According to r2SCAN+rVV10, the (112) surface of AlCu₂La₂ (space group Immm, #71) has a surface energy of 1.13 J/m².
At the the study of a defect (r2SCAN, against HSE06's band edges) level, a potassium-for-aluminum substitution in AlCdCuS₃ (space group Cm, #8) shows a defect's formation energy in mid-gap, under the growth that favours it of 2.11 eV.
At the r2SCAN level, Tl₃Ca₇N₂ (space group Cmmm, #65) shows a formation energy of -0.76 eV per atom.
According to HSE06, Ca₂SrBN₃ (space group P4/mmm, #123) has a computed band gap of 0.91 eV.
According to r2SCAN, ZnZrF₆ (zinc hexafluorozirconate) (space group R3̄, #148) has a formation energy of -3.48 eV per atom.
At the r2SCAN+rVV10 level, Pb₅Te₄Se (space group I4/mmm, #139) shows a bulk modulus of 46 GPa.
At the r2SCAN level, the (211) surface of CoNb₄Si (space group P4/mcc, #124) (nonmagnetic calculation) shows a surface energy of 2.53 J/m².
At the r2SCAN level, NiY₃Te (space group C2/m, #12) shows a volume of 26.1 Å³ per atom.
At the r2SCAN level, the (211) surface of MoWV₂ (space group Fm3̄m, #225) shows a work function of 4.07 eV.
At the r2SCAN level, the (110) surface of cubic aluminum nitride (space group F4̄3m, #216) shows a surface energy of 2.52 J/m².
According to RPBE, the (100) surface of AgCu₄Zr (space group F4̄3m, #216) (slab: large) has an adsorption energy of Cl by RPBE of -1.43 eV, an adsorption energy of OH by RPBE of -0.88 eV and an adsorption energy of Cl less that of OH by RPBE of -0.554 eV.
According to r2SCAN, Au₂Pt₃Ba (space group P6/mmm, #191) has a volume of 20.3 Å³ per atom.
According to a calculation of effective masses (r2SCAN on HSE06's structure, without spin-orbit coupling), PtZnNa₂O₄ (space group P2/m, #10) has a distance from the electrons' edge to the other spin's of 0.00 eV, an electrons' distance to the next band at their edge of 1.38 eV, a holes' least distance to the next band, among the states near their edge of 0.92 eV, a hole mass in the lightest direction of 0.75 mₑ, a distance from the holes' edge to the other spin's of 0.00 eV and a holes' distance to the next band at their edge of 1.13 eV.
At the a hybrid's calculation of manganese's light (HSE06 ΔSCF on r2SCAN+U's structure, scaled to measurement) level, double perovskite MgSr₂TeO₆ (space group I4/m, #87) shows an energy of Mn²⁺'s emission of 1.968 eV.
At the r2SCAN, against HSE06's band edges level, Si on Se's site in Cu3POSe3 (space group Cm) shows a defect's acceptor level, above the valence-band top of 0.75 eV and a defect's deepest level, from the nearer band edge of 0.52 eV.
At the r2SCANh level, SnLaNa (space group P6₃/mmc, #194) shows a density of 5.09 g/cm³ and an energy above competing phases of -48 meV/atom.